Compound  Symmetry  System  Theory  Remark  Result  experimental value
ScZr11N16  C2/m  (20-3) surface, slab: large  r²SCAN  -  r²SCAN adsorption energy of F 0.23 eV  -
zircon-type LuVO₄  I4₁/amd, No. 141  start: r²SCAN  G₀W₀@r2SCAN  -  lowest direct r2SCAN+G0W0 bandgap 5.15 eV; smallest vertical gap minus band gap by single-shot GW on r2SCAN orbitals 0.02 eV  band gap 3.79 eV (normal-incidence reflectance maximum)
Er3ZnN  Pnma  (010) surface  r²SCAN  -  E_surf 1.4 J/m^2  -
cubic KTaO₃  Pm3̄m, No. 221  (1 0 0) surface  r2SCAN+rVV10  may be polar  E_surf 1.8 J/m^2  -
hexagonal Sr₃CoN₃  P6₃/m, No. 176  -  HSE06  -  computed minimum direct band gap 1.14 eV  -
monoclinic Lu₂Mo₃O₁₂  C2/c, No. 15  -  r²SCAN  -  compression modulus 85 GPa  -
W16O47(O2)  P1  -  r²SCAN  -  volume 13 Å^3/atom  -
Ta3CoGe2C  Fd-3m  -  r²SCAN  -  shear modulus 126 GPa; Young's modulus 320 GPa  -
orthorhombic Lu₂HfSnS₆  Pmc2₁, No. 26  -  r2SCAN+rVV10  -  net magnetization 0.0 μB per atom  -
monoclinic RbTa₈B₂Te₈  Cm, No. 8  -  r²SCAN  -  net magnetization 0.0 μB per atom  -
TiTaTe4  P2/m  -  r2SCAN+D4  -  volume 28 Å^3/atom  -
PbGe7O16  P1  (-112) surface  r²SCAN  may be polar  E_surf 0.7 J/m^2  -
Pd4InAl  P4/nmm  (001) surface  RPBE  -  ΔE_H (RPBE) 0.03 eV  -
monoclinic CsLa₇Ge₃Te₅  P2₁/m, No. 11  -  r²SCAN  -  formation enthalpy -1.6 eV/atom  -
CsCl-type ZrOs  -  -  r²SCAN  -  mass density 13.33 g cm⁻³; energy relative to the most stable decomposition products -114 meV atom⁻¹; cohesive energy of the solid 7.53 eV/atom; Fermi-level density of states 0.18 per eV per atom  -
Ga2ZrTe4  R3m  -  rev-vdW-DF2  -  mass density 5.82 g cm⁻³; energy relative to the most stable decomposition products 106 meV atom⁻¹; Fermi-level density of states 0.25 per eV per atom  -
rhombohedral SnGe₆  R3̄, No. 148  (415̄0) surface  r2SCAN+rVV10  -  E_surf 1.2 J/m^2  -
monoclinic YBe₂B₁₃  C2/m, No. 12  -  r2SCAN+rVV10  -  mass density 3.23 g cm⁻³; energy relative to the most stable decomposition products 141 meV atom⁻¹; cohesive energy of the solid 6.01 eV/atom; Fermi-level density of states 0.06 per eV per atom  -
SrIrF6  R-3  -  HSE06  -  computed minimum direct band gap 2.18 eV; bandgap calculated with spin–orbit coupling (SOC) 1.98 eV  -
TaMoFeCoSi2  Pmn21  (120) surface  PET-MAD, on structures that it relaxed and DFT didn't  on (120), next to Co, Fe, Mo, Si and Ta  activation energy for dissociative chemisorption of N₂(g) (ML potential energies and geometries) 0.11 eV; MLIP activation barrier Ea for dissociation of adsorbed N₂ at MLIP-optimized geometries 0.99 eV; transition-state energy for N₂ dissociation (MLIP energies and geometries) 0.11 eV; dissociative adsorption energy of N₂ with fragments on neighboring sites, relaxed and evaluated with a machine-learned potential -1.34 eV  -
triclinic KGaAs₂O₇  P1̄, No. 2  -  DD-r2SCANH with spin-orbit coupling  -  difference between the lowest direct and fundamental band gaps (E_dir − Eg) in DD-r2SCANH 0.09 eV  -
monoclinic NaYGaSbO₆  Pc, No. 7  -  r2SCAN+rVV10  -  volume 11 Å^3/atom  -
Li3Ga3SiTe4S4  P-4  -  r²SCAN  -  mass density 3.90 g cm⁻³; cohesive energy of the solid 3.44 eV/atom  -
Nowotny–Juza LiZnP  -  -  HSE06  -  computed bandgap 1.9 eV  band gap 2.04 eV (direct)